Computed values

| crystal | space group | case | method | remark | result |
|---|---|---|---|---|---|
| BaSi(PO4)2 | C2/m | - | an estimate of Ce³⁺'s light (PBEsol ΔSCF and a learned potential's force constants, scaled to measurement) | - | estimated Eem (Ce³⁺, 5d→4f) 4.15 eV |
| hexagonal LuTaN2 | P6_3/mmc, No. 194 | - | r²SCAN | - | magnetization M 0.0 μB per atom |
| hexagonal NaNbO2 | P6_3/mmc, No. 194 | (0001) facet | r²SCAN+rVV10 | - | ionization potential 2.8 eV |
| tetragonal palladium monoselenide | P4_2/m, No. 84 | (121) facet, slab: large | RPBE | - | S adsorption energy (RPBE) -0.16 eV |
| monoclinic Ag8GaAl2 | P2_1/m, No. 11 | (10-6) facet | r²SCAN | - | work function 4.4 eV |
| cubic Ca4Ta6O19 | I23, No. 197 | (100) facet | r²SCAN+rVV10 | about 1.0 eV less on a face of like energy | EA (semi-local DFT) 4.50 eV; VBM depth below vacuum (semi-local functional) 7.80 eV |
| monoclinic Cu16Mg7FeO32 | C2, No. 5 | - | r²SCAN+U | - | bulk modulus B 86 GPa |
| tetragonal NbSiSb | P4/nmm, No. 129 | - | PBEsol | - | shear modulus 110 GPa; elastic modulus 264 GPa |